{"formula": "Y2CuO4 (yttrium copper oxide)", "sg": "No. 139", "case": "at a pressure of 8 GPa", "xc": "DFT-PBE", "average volume per atom [Å^3/atom]": 11.9}
{"formula": "Ru9Rh intermetallic", "sg": "No. 187", "case": "ε_biax = -1.2% in the (0001) plane", "xc": "PET-OMat-S (machine-learned potential)", "average volume per atom [Å^3/atom]": 13.6}
{"formula": "Cd5Se2Te3", "sg": "No. 119", "xc": "DFT-PBE", "average volume per atom [Å^3/atom]": 33.6}
{"formula": "CN5V5Zr", "sg": "No. 156", "xc": "DFT-PBEsol", "average volume per atom [Å^3/atom]": 9.0}
{"formula": "In4GaSb5 (indium gallium antimonide)", "sg": "No. 160", "xc": "MACE-MPA-0 (machine-learned potential)", "average volume per atom [Å^3/atom]": 34.9}
{"formula": "Fe3Co4PtNi4", "sg": "Pmm2", "xc": "SevenNet-0 (machine-learned potential)", "average volume per atom [Å^3/atom]": 11.4}
{"formula": "B2NP", "sg": "No. 156", "xc": "MACE-MPA-0 (machine-learned potential)", "average volume per atom [Å^3/atom]": 9.1}
{"formula": "K2N6NiO12Sr", "sg": "No. 202", "case": "at a pressure of 3 GPa", "xc": "DFT-r2SCAN", "average volume per atom [Å^3/atom]": 12.1, "measured": "K2N6NiO12Sr (Fm-3) at ambient pressure: volume 13.18 Å³/atom (diffraction)"}
{"formula": "Bi4S3Te3", "sg": "No. 8", "xc": "PBE+D3(BJ)", "average volume per atom [Å^3/atom]": 29.3}
{"formula": "manganese distannide", "sg": "No. 140", "case": "ε_biax = -2.25% in the (100) plane", "xc": "PET-OMat-S (machine-learned potential)", "average volume per atom [Å^3/atom]": 18.6, "measured": "unstrained MnSn2 (I4/mcm): volume 20.13 Å³/atom (diffraction)"}
{"formula": "WReS4 (tungsten rhenium sulfide)", "sg": "No. 187", "case": "at a pressure of 6 GPa", "xc": "rev-vdW-DF2", "average volume per atom [Å^3/atom]": 16.2}
{"formula": "Mg3Zn5O8 (magnesium zinc oxide)", "sg": "No. 6", "xc": "DFT-PBE", "average volume per atom [Å^3/atom]": 12.3}
{"formula": "bixbyite In2O3", "sg": "Ia-3", "case": "-3% biaxial strain in the (001) plane", "xc": "PET-OMAD-S (machine-learned potential)", "average volume per atom [Å^3/atom]": 12.7, "measured": "unstrained In2O3 (Ia-3): volume 12.94 Å³/atom (diffraction)"}
{"formula": "Cu2GeSe3", "sg": "Cc", "xc": "PET-OMat-S (machine-learned potential)", "average volume per atom [Å^3/atom]": 22.3, "measured": "volume 21.48 Å³/atom (293 K, diffraction)"}
{"formula": "Cu6TaNbTe8 (copper tantalum niobium telluride)", "sg": "No. 111", "case": "ε_biax = -0.8% in the (110) plane", "xc": "PET-MAD-S 1.6 (machine-learned potential)", "average volume per atom [Å^3/atom]": 26.2}
{"formula": "4H-silicon carbide", "sg": "No. 186", "case": "at a pressure of 9 GPa", "xc": "PET-OMat-S (machine-learned potential)", "average volume per atom [Å^3/atom]": 10.1, "measured": "SiC (R3m) at ambient pressure: volume 10.33 Å³/atom (diffraction)"}